Calculated properties

crystal  symmetry  system  experimental value  functional  remark  calculated band gap E_g [eV]
NiAuSn4  P4/mmm  -  -  r2SCAN+rVV10  -  0.00
CaO₃Zn₂  Immm, orthorhombic  -  -  HSE  -  2.90
Hg₃PbSe₄  Pmn2₁, orthorhombic  -  -  HSE  -  1.40
La2Sb  I4/mmm  (100) surface, 9.1 Å film  bulk La2Sb (I4/mmm): band gap = 0 eV (a metal, no gap)  WC  -  0.00
Mg₇PbS₄Se₂Te₂  I4mm, tetragonal  -  -  HSE  -  1.18
C₃MoNTi₃  Cm, monoclinic  -  -  HSE  -  0.00
rock-salt PoSr(001)  -  10.1 Å thick layer  -  LDA  -  1.68
Nb₅Ta₂  R-3m, rhombohedral  -  -  HSE12s  -  0.00
TiPt4  Imma  (001) surface, 14.0 Å film  -  HISS  -  0.00
Ir₅Mn(010)  Cmmm, orthorhombic  17.0 Å thick layer  -  HSE  -  0.00
Ta₈W(100)  I4/mmm, tetragonal  9.8 Å thick layer  -  GGA-PBEsol  -  0.00
CuPd₂Zr  I4/mmm, tetragonal  -  -  HSE  -  0.00
BBrCl₄La₄(100)  C2/m, monoclinic  8.6 Å thick layer  -  MS-PBEl  -  0.00
CuRh₄Zr₅(110)  P4/mmm, tetragonal  9.3 Å thick layer  -  HISS  -  0.00
Mn2B  I4/mcm  (100) surface, 7.5 Å film  bulk Mn2B (phase not stated): band gap = 0 eV (a metal, no gap)  LDA  doubtful  0.00
3R-Se₂Ta  R3m, rhombohedral  -  band gap = 0 eV (a metal, no gap)  HSE06+D3(BJ)  -  0.00